At the GGA-PBEsol level, PdAuPb$_{8}$ [C222] (remark: doubtful: the cell and its end members may not have kept one structure) shows an energy of mixing ΔE$_{mix}$ (reference states: AuPb$_{4}$ and PdPb$_{4}$, both in space group Ccce) of 0.020 meV per atom.
According to GGA-PBEsol, the (001) surface of Ru2Al3 [I4/mmm] (7.1 Å film) has a work function φ of 3.40 eV.
According to GGA-PBEsol, a neutral In vacancy (next to 4 P) in In2Ga2P3As [R3m] (32-atom cell) (remark: doubtful) has a net spin magnetisation per cell of 0.185 Bohr magnetons and a largest local spin magnetic moment μ$_{spin}$ of 0.044 Bohr magnetons.
According to r²SCAN, a (100) film of Ga2Al3As5 (about 8 Å thick ({110} on the underlying cubic axes), with Sb for the outermost As) has a CBM depth below vacuum of 3.99 eV.
Measurements on bulk Si (4-layer polytype, P63/mmc) find a band gap of 1.2 eV (optical transmission). According to GGA-PBEsol, the (0001) surface plane of hexagonal diamond Si [P6$_{3}$/mmc] (15.9 Å film with H-terminated surfaces) has a calculated band-gap energy of 0.67 eV.
At the GGA-PBE level, a nanosheet of Cd$_{2}$SbPS$_{6}$ (remark: doubtful) shows an ionisation energy of 6.22 eV.
At the HSEsol level, the (0001) surface of Li2MgPb [P63/mmc] (4.3 Å film) shows a calculated E$_{g}$ (direct) of 0.731 eV.
At the GGA-PBEsol level, a neutral Co vacancy in CoCuSn$_{2}$ [P$\bar{3}$m1] (36-atom supercell, elemental reference states) shows a defect formation enthalpy ΔH$_{f}$ of 0.36 eV.
At the GGA-PBE level, the (110) surface plane of ScTaGe$_{4}$ [F222] (6.7 Å thin film) shows a mean NN distance of 2.594 Å, a film thickness measured between the outermost atomic centers of 6.295 Å and a shortest interatomic distance d$_{min}$ of 2.545 Å.
According to r²SCAN, the (100) surface plane of Ca$_{3}$H$_{2}$I$_{4}$ [I4/mmm] (4.5 Å thin film) has an ionisation energy of 6.51 eV.
At the GGA-PBEsol level, the (11-20) surface of AlGaN2 [P3m1] (9.4 Å film) shows a calculated E$_{g}$ (direct) of 2.329 eV.
According to r2SCAN+rVV10, a nanosheet of SnGeSeTe [Pm] (1L) (remark: doubtful) has an ionisation energy of 4.22 eV.
At the GGA-PBEsol level, In incorporated on the Cd sublattice in Mg$_{3}$CdS$_{4}$ [R3m] ((111)-oriented, in-plane biaxial strain of -1.5%, 1 of 4 sites doped) shows an energy of substitution of 1.27 eV.
According to vdW-DF2, the (010) surface plane of C54 TiGe$_{2}$ [Fddd] (4.3 Å thin film) has a work function φ of 4.63 eV.
At the mBJ level, GaAl$_{2}$Sb$_{3}$ [I$\bar{4}$m2] shows a calculated largest E$_{g}$ near the Fermi energy of 1.355 eV and a calculated HOMO-LUMO gap of 1.355 eV.
At the r²SCAN level, S incorporated on the N sublattice (site 3 of 4) in ScIn$_{5}$N$_{6}$ [R3] (1/12 substitution) shows a lattice constant a of 6.242 Å, a length of lattice vector c of 17.29 Å, a mean dopant–neighbour distance over the 4 closest atoms of 2.545 Å and a relative change in volume per atom of 4.905 %.